Within GW (G0W0 from PBE), ScInN$_{2}$ (P4/mmm, No. 123) (+1% uniaxial strain along [110]) is found to have a calculated E$_{gap}$ of 0.89 eV.

K2PbSnCl6 (P4/mmm) was studied in DFT (r2SCAN), where its m$_{e}$* equals 0.24 m0.

Within r²SCAN+rVV10, CoNi$_{2}$Si$_{6}$ (P-3m1, No. 164) (-3% biaxial strain in the (0001) plane) is found to have a cell volume per atom of 12.1 Å^3/atom.

Experiment gives unstrained SiO2 (P42/mnm) a highest zone-centre phonon of 966.2 cm⁻¹ (Raman). coesite (SiO$_{2}$) (-3% biaxial strain in the (001) plane) was studied in non-SCC DFTB (tight binding) (remark: without LO-TO splitting), where its maximum zone-center phonon frequency (no LO-TO splitting) equals 1314 cm-1.

Within DFT-PBE, Ba$_{2}$RuNbO$_{6}$ (P4/mmm, No. 123) (+2.4% biaxial strain in the (110) plane) is found to have a cell volume per atom of 14.0 Å^3/atom.

Within MACE-MPA-0 (machine-learned potential), Sn$_{2}$BiTaO$_{6}$ (Amm2, No. 38) is found to have an enthalpy of formation of -1.87 eV/atom.

In experiments on Mo0.25W0.75S2 (alloy, P63/mmc), the band gap is 2.27 eV (1 layer, 300 K, scanning tunnelling spectroscopy). Within PBE0@PBE, W$_{3}$MoS$_{8}$ (P-6m2, No. 187) (on the lattice of W3MoSe8) is found to have a calculated E$_{gap}$ of 1.47 eV.

Within vdW-DF-cx, HPTe$_{3}$ (R-3, No. 148) is found to have a mean density of states in a window of roughly ±0.2 eV centred on E$_{F}$ of 0.482 states/eV per atom.